Zr2O3 (space group P-3m1, trigonal) by DFT-r2SCAN => net spin moment 0.00 μ_B/atom
Sr4Hf3Si(BO3)8 (space group P-1, triclinic) by r2SCAN+rVV10 => net spin moment 0.00 μ_B/atom
Y2C2Te (space group Pnma, orthorhombic), (112) slab by r2SCAN+rVV10 => electron work function 2.51 eV
Ti2Fe2Os2AlSb (space group P-4m2, tetragonal) by DFT-r2SCAN => volume 13.9 Å³ per atom
Zr3WOs3 (space group R-3, rhombohedral), (11-20) slab by DFT-r2SCAN => surface formation energy 2.44 J m-2
RbY3F10 (space group Fm-3m, cubic) by DFT-r2SCAN => volume 13.9 Å³ per atom [experimental value: RbY3F10 (P63mc): volume 13.91 Å³/atom (293 K, diffraction)]
BaLa2Cu2N3 (space group I4/mmm) by DFT-r2SCAN => net spin moment 0.00 μ_B/atom
LiMg2Pd2 (space group I4/mmm, tetragonal) by DFT-r2SCAN => B_0 67 GPa
Hf2Ta4Rh5Ir2Sb7 (space group P1, triclinic) by DFT-r2SCAN => E_f -0.72 eV/atom
CaTh4(AsO4)6 (space group P1, triclinic) by DFT-r2SCAN => G 38 GPa, Young modulus 93 GPa
Sc4SnO (space group C2/c), (100) surface by DFT-r2SCAN => surface formation energy 1.13 J m-2
ThZr5C2N4 (space group P21/m, monoclinic) by DFT-r2SCAN => volume 13.3 Å³ per atom
NdZnAsO (space group P63mc) by DFT-r2SCAN (remark: 4f moments left out) => net spin moment 0.00 μ_B/atom
ZrIr2Zn (space group Cmcm, orthorhombic) by DFT-r2SCAN => net spin moment 0.00 μ_B/atom
Ni7PdGa16S32 (space group C2/m, monoclinic) by r2SCAN+rVV10 => volume 19.5 Å³ per atom
Hg6Cd11SnSe6S12 (space group P1) by r2SCAN+rVV10 => net spin moment 0.00 μ_B/atom